{"compound": "In5Al2Sb7", "space_group": "P1", "system": "Mg substituting for In (site 1 of 3), 1 in 10", "method": "DFT-r2SCAN", "a-axis length [Å]": 6.445, "unit cell dimension b [Å]": 7.898, "c-axis lattice parameter [Å]": 10.12, "average bond length at the dopant site (4 nearest neighbors) [Å]": 2.799, "per-atom volume change ΔV/V0 [%]": -0.359}
{"compound": "hexagonal β-CuCNS", "system": "Ca atom occupying a Cu lattice site, substitution level 1/8", "method": "DFT-r2SCAN", "a-axis length [Å]": 3.839, "c-axis lattice parameter [Å]": 11.15, "mean separation between the doped site and its nearest neighbour (NN) [Å]": 2.217, "per-atom volume change ΔV/V0 [%]": 4.938}
{"compound": "Sr2Au3Zn4Sn", "space_group": "P-4m2, No. 115", "system": "Ba atom occupying a Sr lattice site, 25% Ba doping", "method": "DFT-r2SCAN", "a-axis length [Å]": 4.469, "c-axis lattice parameter [Å]": 11.04, "average bond length at the dopant site (16 nearest neighbors) [Å]": 3.522, "per-atom volume change ΔV/V0 [%]": 1.670}
{"compound": "PdNb2Te6", "system": "Mo substituting for Nb in a sheet, 1 in 6", "method": "DFT-r2SCAN", "a-axis length [Å]": 3.593, "unit cell dimension b [Å]": 20.18, "thickness excluding van der Waals radii [Å]": 4.263, "average bond length at the dopant site (7 nearest neighbors) [Å]": 2.803, "per-atom area change ΔA/A0 [%]": -0.761}
{"compound": "MgHgZn3Te5", "space_group": "R3m, No. 160", "method": "DFT-r2SCAN", "a-axis length [Å]": 4.434, "c-axis lattice parameter [Å]": 54.51}
{"compound": "CrTi2Te4", "space_group": "C2/m, No. 12", "method": "DFT-PBEsol", "a-axis length [Å]": 14.09, "unit cell dimension b [Å]": 3.754, "c-axis lattice parameter [Å]": 6.743, "crystallographic density Dx [g/cm³]": 6.895, "⟨dNN⟩ [Å]": 2.697, "lattice angle β of the conventional cell [degrees]": 117.3}
{"compound": "Rb2KRhF6", "space_group": "Fm-3m, No. 225", "method": "DFT-HSE06", "a-axis length [Å]": 8.971, "measured": "a = 8.876 Å (diffraction)"}
{"compound": "Sr4Mg3", "system": "(110) film, about 9 Å thick", "method": "DFT-PBEsol", "a-axis length [Å]": 5.716, "unit cell dimension b [Å]": 32.66, "⟨dNN⟩ [Å]": 3.402, "thickness excluding van der Waals radii [Å]": 6.002}